Calculated properties

In experiments on CuFeS2 (I-42d), the smallest direct gap is 0.76 eV (film, spectroscopic ellipsometry). Within DFT-r2SCAN, CuFeS$_2$ (copper iron sulfide) in I-42d is found to have a calculated E$_g$ (direct) of 0.72 eV. BaN$_4$P$_2$ in Ima2 was studied in DFT-HSE06, where its calculated E$_g$ (direct) equals 4.38 eV. SrBi$_2$O$_4$ (strontium bismuth oxide) in R-3m was studied in DFT-HSE06, where its calculated E$_g$ (direct) equals 3.75 eV. K$_2$NO$_3$Rb in I4cm was studied in DFT-HSE06, where its calculated E$_g$ (direct) equals 1.23 eV.